Computed values

According to r2SCAN+rVV10, copper silver molybdenum telluride (CuAg₃Mo₂Te₈) (F222) ((010) in-plane biaxial strain of -1%) has a unit-cell parameter a of 11.73 angstrom, a cell length b of 12.09 angstrom, a lattice parameter c of 12.03 angstrom, a theoretical density of 6.224 g cm⁻³, an average distance from each atom to its closest neighbor of 2.602 angstrom and a shortest Ag–neighbor distance in the first coordination shell of 2.718 angstrom.
According to HSE06, gallium aluminum phosphide (GaAl₂P₃) (Cc) (under uniaxial strain of -2% in the [100] direction) has a unit-cell parameter a of 6.563 angstrom, a cell length b of 11.68 angstrom, a lattice parameter c of 6.683 angstrom, a theoretical density of 2.965 g cm⁻³, an average distance from each atom to its closest neighbor of 2.349 angstrom and a shortest Al–neighbor distance in the first coordination shell of 2.348 angstrom.
According to r2SCAN, the Ag-In-Sn compound Ag₉InSn₂ (P-6m2) ((0001) in-plane biaxial strain of +1.5%) has a unit-cell parameter a of 3.117 angstrom, a lattice parameter c of 28.00 angstrom, a theoretical density of 9.323 g cm⁻³, an average distance from each atom to its closest neighbor of 2.906 angstrom, a shortest Sn–neighbor distance in the first coordination shell of 3.049 angstrom and a maximum distance from Sn to its first-shell neighbors of 3.117 angstrom.
According to r2SCAN+D3(BJ), Mo₃S₃Se₂Te (Cm) has a unit-cell parameter a of 16.94 angstrom, a cell length b of 3.276 angstrom, a lattice parameter c of 6.772 angstrom, a theoretical density of 6.163 g cm⁻³, an average distance from each atom to its closest neighbor of 2.460 angstrom and a β angle of the conventional unit cell of 106.2 degrees.
According to r2SCAN, PbGe3O8 (C2/m) (-0.8% uniaxial strain along [010]) has a unit-cell parameter a of 9.016 angstrom, a cell length b of 5.999 angstrom, a lattice parameter c of 4.608 angstrom, a theoretical density of 7.372 g cm⁻³, an average distance from each atom to its closest neighbor of 1.908 angstrom and a shortest Pb–neighbor distance in the first coordination shell of 2.108 angstrom.
At the r2SCAN+rVV10 level, Sn2NiF6 (P-3) (spins alternating (0001) planes) shows a unit-cell parameter a of 5.800 angstrom, a lattice parameter c of 4.266 angstrom, a theoretical density of 5.478 g cm⁻³ and an average distance from each atom to its closest neighbor of 2.079 angstrom.
At the r2SCAN level, the Ta-Nb-Pd compound TaNbPd (P4/nmm) shows a unit-cell parameter a of 3.291 angstrom, a lattice parameter c of 9.389 angstrom, a theoretical density of 12.42 g cm⁻³, an average distance from each atom to its closest neighbor of 2.748 angstrom, a shortest Nb–neighbor distance in the first coordination shell of 2.815 angstrom and a maximum distance from Nb to its first-shell neighbors of 3.291 angstrom.
Experiment gives C16H11ClO (P1) a = 3.865, b = 6.523, c = 12.17 Å (single crystal, 100 K, single-crystal X-ray diffraction, on the paper's own axes). At the HSE06+D3 level, C₁₆H₁₁ClO (P1) shows a unit-cell parameter a of 3.944 angstrom, a cell length b of 6.448 angstrom, a lattice parameter c of 12.21 angstrom, a theoretical density of 1.417 g cm⁻³ and an average distance from each atom to its closest neighbor of 1.167 angstrom.
According to r2SCAN+D3(BJ), molybdenum platinum sulfide (Mo₂PtS₆) (C2/m) (pressure: 6 GPa) has a unit-cell parameter a of 14.75 angstrom, a cell length b of 3.271 angstrom, a lattice parameter c of 6.593 angstrom, a theoretical density of 6.225 g cm⁻³, an average distance from each atom to its closest neighbor of 2.358 angstrom and a mean bond length between the Mo site and its 6 nearest neighbours of 2.418 angstrom.
At the r2SCAN+D3(BJ) level, AgSe₂O₅ (C2/c) ((001) in-plane biaxial strain of -1.5%) shows a unit-cell parameter a of 12.13 angstrom, a cell length b of 5.494 angstrom, a lattice parameter c of 7.517 angstrom, a theoretical density of 4.883 g cm⁻³, an average distance from each atom to its closest neighbor of 1.752 angstrom and a shortest Se–neighbor distance in the first coordination shell of 1.675 angstrom.
According to HSE06+D3, TeSe (P1) has a unit-cell parameter a of 4.434 angstrom, a cell length b of 4.518 angstrom, a lattice parameter c of 10.70 angstrom, a theoretical density of 5.444 g cm⁻³, an average distance from each atom to its closest neighbor of 2.508 angstrom and a shortest Se–neighbor distance in the first coordination shell of 2.377 angstrom.
According to PBEsol, yttrium iron germanide (YFeGe₂) (Cmcm) has a unit-cell parameter a of 4.108 angstrom, a cell length b of 16.40 angstrom, a lattice parameter c of 4.139 angstrom, a theoretical density of 6.908 g cm⁻³ and an average distance from each atom to its closest neighbor of 2.473 angstrom.